First-principles data

With PET-OMat-S (machine-learned potential), we obtain for cubic FeGaMn$_2$ a bulk modulus of 176 GPa.
With LAK, we obtain for Ag$_2$CoSc$_3$ in P4/mmm, no. 123 (+0.75% biaxial strain in the (001) plane) a calculated band gap of 0.00 eV.
With r²SCAN+SOC, we obtain for BaBi$_2$ in Fd$\bar{3}$m, no. 227 (remark: doubtful) an energy relative to the P21/m structure of 167.4 meV/atom.
Calculations on Pt$_7$Rh$_2$ in Fmmm, no. 69 with DFT-LDA yield a density of states within about 0.2 eV of the Fermi level of 1.886 states/eV per atom.
With r2SCAN meta-GGA, we obtain for SrCaMg2Cu4 in P4/mmm (-1% uniaxial strain along [100]) a volume of 19.7 Å³/atom.
With DFT (PBEsol), we obtain for CrO$_8$SiY$_2$ in I$\bar{4}$, no. 82 (at 4 GPa) a volume of 10.9 Å³/atom.
Calculations on ClCsGeO$_6$ in P312, no. 149 (+0.8% uniaxial strain along [11-20]) with r2SCAN meta-GGA yield an energy relative to the unstrained cell of 0.370 meV/atom and a uniaxial stress, positive in tension of 1.231 GPa.
Calculations on Al$_2$Ir$_3$Ta in P4/mmm, no. 123 (at 5 GPa) with HSE06 hybrid DFT yield a volume of 13.8 Å³/atom.
With LMBJ, we obtain for O$_3$SnSr in Imma, no. 74 (+1% biaxial strain in the (100) plane) an electron effective mass of 0.37 m_e.
Calculations on pyrite-type P$_2$Si with r2SCAN meta-GGA yield a density of states within about 0.4 eV of the Fermi level of 0.103 states/eV per atom, a shear modulus (Hill average) of 92.75 GPa, a Young's modulus (Hill average) of 221.3 GPa, an elastic constant C11 of 224.7 GPa, an elastic constant C12 of 67.78 GPa and an elastic constant C44 of 103.7 GPa.
With rigid-ion Morse (force field), we obtain for SrAl2O4 in P21 a volume of 13.3 Å³/atom. Measurements on it find a volume of 13.71 Å³/atom (diffraction).
With DFT (PBEsol), we obtain for Bi$_2$SbSc in Cmc2$_1$, no. 36 a lowest optical phonon at the zone centre (negative if imaginary) of 31.66 cm⁻¹.
With r2SCAN meta-GGA, we obtain for PbSi5C3Ge3 in P3m1 a density of 5.191 g/cm³, a mean distance to the nearest neighbour of 2.113 Å, a lattice constant a of 3.276 Å, a lattice constant c of 20.70 Å and a mean distance from the Pb site to its 10 nearest neighbours of 3.283 Å.
Calculations on ordered Sn$_{0.8}$Ge$_{0.2}$Te in I4/mmm, no. 139 with DFT (PBEsol) yield a volume of 30.1 Å³/atom.
With HISS, we obtain for Heusler InMnPd$_2$ (+3% biaxial strain in the (001) plane) a density of states within about 0.2 eV of the Fermi level of 0.290 states/eV per atom, a spin polarisation near the Fermi level of -8.10 % and a largest spin moment on one atom of 4.559 μB. As measured, unstrained InMnPd2 (cubic, Fm-3m) has an ordered moment of 4.3 μB (for Mn, 4.2 K).
Calculations on Al$_3$Co$_4$Si in P4/mmm, no. 123 (at 2.5 GPa) with DFT (PBEsol) yield a change in volume of -1.202 %.
With SevenNet-0 (machine-learned potential), we obtain for Hf3TiO2 in C2/m a shear modulus (Hill average) of 46.91 GPa, a Young's modulus (Hill average) of 123.7 GPa, a Poisson's ratio (Hill average) of 0.318, a longitudinal speed of sound in a polycrystal of 3.917 km/s, a transverse speed of sound in a polycrystal of 2.023 km/s and an elastic Debye temperature of 274.3 K.
With r2SCAN meta-GGA, we obtain for ordered Al$_{0.5}$In$_{0.5}$B$_4$P$_3$Sb$_2$ in Pm, no. 6 (+1% uniaxial strain along [010]) a calculated smallest direct gap of 0.527 eV.
With SCAN, we obtain for Co$_3$RhRu$_2$ in Pmm2, no. 25 (remark: doubtful: it includes the strain energy of another functional's geometry) a formation energy of 0.07 eV/atom.
With OFR2, we obtain for InGa2 in I4/mmm a formation energy of 0.10 eV/atom.
With DFT (PBEsol), we obtain for ZrNbVN3 in Imm2 (-0.8% biaxial strain in the (001) plane) a density of states within about 0.2 eV of the Fermi level of 0.532 states/eV per atom, a spin polarisation near the Fermi level of 12.31 %, a largest spin moment on one atom of 0.403 μB, an energy relative to the unstrained cell of 1.914 meV/atom and a mean in-plane stress, positive in tension of -3.445 GPa.
With DD-RSH-CAM, we obtain for Sn3Si2GeN8 in Cm (at 10 GPa) a calculated band gap of 3.10 eV.
With DFT-LDA, we obtain for TiCo5 in F-43m (+2.25% biaxial strain in the (001) plane, other dimensions held) an energy relative to the unstrained cell of 17.60 meV/atom and a mean in-plane stress, positive in tension of 10.52 GPa.
With SCAN, we obtain for F$_6$NO$_2$Pd in Cmmm, no. 65 a density of states within about 0.2 eV of the Fermi level of 0.504 states/eV per atom, a spin polarisation near the Fermi level of -93.58 % and a largest spin moment on one atom of 0.364 μB.
Calculations on L12 Ir$_3$Ti in Pm$\bar{3}$m, no. 221 (at 2 GPa) with DFT (PBEsol) yield a density of states within about 0.2 eV of the Fermi level of 0.676 states/eV per atom and a mean Fermi velocity of 4.922 10⁵ m/s.
With HSE06+D3, we obtain for C3H9ClSi in P21/m (+1% biaxial strain in the (100) plane) an electron effective mass of 0.55 m_e.
Calculations on Cu$_2$Mo$_2$O$_7$ in P$\bar{1}$, no. 2 with DFT (PBEsol) (remark: doubtful) yield a lattice constant c of 7.349 Å.
Calculations on Rh$_7$V in P$\bar{6}$m2, no. 187 with HSE06 hybrid DFT yield a calculated band gap of 0.00 eV.
Calculations on Ru12Al2In in I4/m with PET-OMat-S (machine-learned potential) yield an elastic constant C44 of 97.25 GPa, a Poisson's ratio (Hill average) of 0.334, a longitudinal speed of sound in a polycrystal of 5.640 km/s, a transverse speed of sound in a polycrystal of 2.816 km/s and an elastic Debye temperature of 387.4 K.
With DFT (PBEsol), we obtain for GaN$_2$Sb in P$\bar{3}$m1, no. 164 (on the lattice of AlGaN2) a density of states within about 0.4 eV of the Fermi level of 0.151 states/eV per atom, a shear modulus (Hill average) of 131.4 GPa, a Young's modulus (Hill average) of 366.6 GPa, an elastic constant C11 of 736.8 GPa, an elastic constant C12 of 452.2 GPa and an elastic constant C13 of 531.6 GPa.
With PET-MAD-S 1.6 (machine-learned potential), we obtain for TiTaCu5Pt in Pmm2 (-3.6% biaxial strain in the (001) plane) a volume of 13.1 Å³/atom.
Calculations on CaHgAs in C2/m with SevenNet-l3i5+D3(BJ) (machine-learned potential) yield a lowest optical phonon at the zone centre (negative if imaginary) of 43.50 cm⁻¹.